Simulation summary

## CdAs2 (No. 98)
PET-MAD-S 1.6 (machine-learned potential) results
average lattice thermal conductivity at room temperature: 3.093 W m-1 K-1
basal-plane (⊥ c) lattice thermal conductivity at room temperature: 2.468 W m-1 K-1
lattice thermal conductivity in the c direction at room temperature: 4.342 W m-1 K-1
mean κ_lat of the monoisotopic crystal at room temperature: 3.112 W m-1 K-1

## Al2NP (No. 26), on the lattice of Ga2NP
DFT (PBE) results
calculated band gap E_g: 0.47 eV

## ordered Ga0.5Al0.5Sb (No. 115), +1.2% biaxial strain in the (001) plane
PBEsol+D3(BJ) results
hole effective mass m_h* harmonically averaged over directions: 0.104 m_0
strain energy E_s: 2.091 meV atom⁻¹
average in-plane stress (tensile positive): 0.979 GPa

## BaGaSnH (No. 156)
LAK results
V/N: 25.8 Å³ per atom

## face-centered cubic Ir, at 5 GPa
DFT (PBE) results
V/N: 14.3 Å³ per atom
experiment: Ir (Fm-3m) at ambient pressure: volume 14.15 Å³/atom (diffraction)

## NaTiS2 (No. 166)
DFT (PBEsol) results
resistivity–mean free path product in the basal plane: 11.21 10⁻¹⁶ Ω m²
ρλ product along [001]: 163.8 10⁻¹⁶ Ω m²

## Sn7Si (P-43m)
PET-OMAD-S (machine-learned potential) results
E_form: 0.05 eV atom⁻¹

## rock-salt BaTe (No. 225)
PBE+D3(BJ) results
V/N: 42.5 Å³ per atom
experiment: volume 42.62 Å³/atom (diffraction)

## TiNbRu2 (No. 123)
DFT (r2SCAN) results
density of states within about 0.2 eV of the Fermi energy: 0.681 states/eV per atom
Fermi-surface average of v_F: 3.729 10⁵ m/s
isotropically averaged Drude plasma energy: 4.838 eV
in-plane Drude plasma frequency: 5.213 eV
c-axis Drude plasma frequency: 3.984 eV
ρ × λ (directional average): 10.42 10⁻¹⁶ Ω m²

## ZB GaAs, at 8 GPa
PET-OMAD-S (machine-learned potential) results
V/N: 20.6 Å³ per atom
experiment: GaAs (F-43m) at ambient pressure: volume 22.59 Å³/atom (diffraction)

## WSiC2 (No. 115)
optB88-vdW results
calculated band gap E_g: 0.00 eV

## LiMgN (No. 216)
SCAN results
V/N: 10.1 Å³ per atom